Calculations on the GeN₂Sn (010) surface in #46 (thickness t = 3.8 Å) with DFT-r2SCAN (remark: doubtful: it includes the strain energy of another functional's geometry) yield a γ_surf of 1.21 J m⁻².
With DFT-PBE, we obtain for GeMg₂O₈SiZn₂ in #44 a B0 of 169 GPa.
Calculations on the (11-20) surface of BaSrPI in R3m (6.9 Å film) with HSE06@PBE yield an electron affinity of 2.05 eV.
With DFT (LDA), we obtain for Pt₂Se₆Sn in #164 (remark: doubtful: it relaxed to a cell whose proportions differ from the given one's by over 8%) an enthalpy of formation of -0.39 eV per atom.
With MACE-MPA-0 (machine-learned potential), we obtain for CdLi₃ in #221 a B0 of 23 GPa.
Calculations on the (11-20) surface of Zr3NbC4 in R-3m (8.2 Å film) with PET-MAD-S 1.6 (machine-learned potential) yield a γ_surf of 3.44 J m⁻².
With HSEsol, we obtain for the AlO₆ScY₂ (11-20) surface in #187 (thickness t = 3.5 Å) an ionization potential (IP) of 6.92 eV.
Calculations on rhombohedral Al₄C₃ in #166 (ε_biaxial = -1.5%, strain plane (0001)) with PBE0 yield a computed maximum gap around the Fermi energy of 2.868 eV and a computed electronic gap between occupied and empty levels of 2.868 eV. As measured, unstrained Al4C3 (R-3m) has a band gap of 2.3 eV (single crystal, optical absorption).
Calculations on Fe substituting for Ga (next to 1 Ga, 2 Se and 1 Te) in Ga3Te2Se in C2/m (1 in 18) with DFT-HSE06 yield a cell spin magnetic moment of 5 Bohr magnetons and a largest atomic spin magnetic moment of 3.732 Bohr magnetons.
Calculations on CrNbO₄ in #109 with DFT-PBEsol yield an enthalpy of formation of -2.43 eV per atom.
Calculations on Al₃As₅GaIn in #44 with DFT-PBEsol (remark: without LO-TO splitting) yield a highest Γ-point phonon frequency of 375 cm-1.
Calculations on Br₅CdClCs₂Pb in #123 with DFT-PBE yield an enthalpy of formation of -1.38 eV per atom.